AgSb2Br12 [P-1] was studied in r2SCAN+D3(BJ) (remark: doubtful: two programs disagree under rVV10), where its calculated density equals 4.730 g/cc.
SrPt2Zn3 [Cmcm, orthorhombic] was studied in OFR2, where its computed bandgap energy equals 0.00 eV.
Cu2HgGeS4 [Fmm2, orthorhombic] was studied in r2SCAN, where its a equals 7.791 Å, its unit cell dimension b equals 7.792 Å, its cell parameter along the c axis equals 10.49 Å, its calculated density equals 5.512 g/cc and its mean NN distance equals 2.304 Å. Measurements on Cu2HgGeS4 (stannite, I-42m) find a density of 5.53 g/cm³ (300 K, X-ray).
Within r2SCAN, D022 VPd3 [I4/mmm, tetragonal] is found to have an average volume per atom of 14.5 Å^3/atom. Measurements on VPd3 (I4/mmm) find a volume of 14.34 Å³/atom (diffraction).